Experiment gives NaNiO2 (C2/m) a volume of 9.98 Å³/atom (diffraction). r²SCAN+U gives NaNiO2 in Pmmn a cell volume per atom of 9.9 Å³/atom.
r2SCAN predicts that Cs2Sn2O3 in R-3m has a modulus of rigidity (G) of 20 GPa and a Young's modulus of 47 GPa.
r2SCAN predicts that MgTi2N3 in P-3m1 has a cell volume per atom of 9.7 Å³/atom.
r2SCAN gives Ta2NiBe3 in R-3m a theoretical band-gap energy of 0.00 eV.
HSE06 predicts that Sb2S5 in Ama2 has a theoretical direct gap Eg^dir of 1.93 eV.
PBEsol predicts that Li2Nb3O6(0001) surface in P6_3/mcm has a surface energy σ of 0.57 J/m^2.
HSE06+D3 gives CuZnAuSiTe4 in I-4 a heat of formation of -0.17 eV atom⁻¹.
r2SCAN predicts that Fe3Co9Si4 in Cmmm has a bulk elastic modulus of 237 GPa.
isotropic Eliashberg theory in r²SCAN predicts that Mg4BeB7 in P-6m2 (spin-orbit: if heavy) has an isotropic Eliashberg Tc of 21.1 K.
r2SCAN gives BaSr2Nb4O8Te in P2_1/m (temperature: 300) a lattice thermal conductivity along [001] at 300 K obtained by solving the BTE with r2SCAN force constants of 1.43 W/(m K).
Meep, on r²SCAN+rVV10 with the gap of HSE06 predicts that Zn2TiSnN4 in Pmn21 has a wire-grid polarizer extinction ratio at 193 nm of 30.0 dB and a 193 nm transmittance as a wire-grid polarizer of 27 %.
r2SCAN gives Mg2ZnSb2 in P3m1 a modulus of rigidity (G) of 21 GPa and a Young's modulus of 56 GPa.